First-principles data

compound	symmetry	case	functional	result	lab value
TlBi2ReO8	C2/m, monoclinic	(001) surface plane	G₀W₀@r2SCAN, with the vacuum from r2SCAN	ionization energy (G0W0) 8.64 eV; depth of the G0W0 quasiparticle conduction band edge below the vacuum level 5.13 eV	-
Be4TeSe3	R3m, rhombohedral	(11-20) surface plane	band alignment in G0W0 (on r2SCAN's bands)	ionization energy (G0W0) 6.14 eV	-
In2TeO6	P42/mnm, tetragonal	(110) surface plane	band alignment in G0W0 (on r2SCAN's bands)	ionization energy (G0W0) 9.46 eV; E_vac − E_CBM (G0W0, most stable face) 6.46 eV	-
TlAlF6	P21/c, monoclinic	(001) surface plane	band alignment in G0W0 (on r2SCAN's bands)	ionization energy (G0W0) 12.82 eV; E_vac − E_CBM (G0W0, most stable face) 5.67 eV	-
Ge2SeS	Pmc21	(001) surface	band alignment in G0W0 (on r2SCAN's bands)	ionization energy (G0W0) 5.58 eV; E_vac − E_CBM (G0W0, most stable face) 3.85 eV	Ge2SeS (alloy, Pnma): ionisation energy = 5.6 eV (XPS)
Bi2ZrO4Cl2	I4/mmm	(001) surface	band alignment in G0W0 (on r2SCAN's bands)	ionization energy (G0W0) 8.18 eV; E_vac − E_CBM (G0W0, most stable face) 4.37 eV	-
ZnBe3Te4	P3m1	(11-20) surface	band alignment in G0W0 (on r2SCAN's bands)	ionization energy (G0W0) 5.90 eV; E_vac − E_CBM (G0W0, most stable face) 2.92 eV	-
Li5Pb2Cl13	P-1, triclinic	(10-2) surface plane	band alignment in G0W0 (on r2SCAN's bands)	ionization energy (G0W0) 9.27 eV; E_vac − E_CBM (G0W0, most stable face) 5.77 eV	-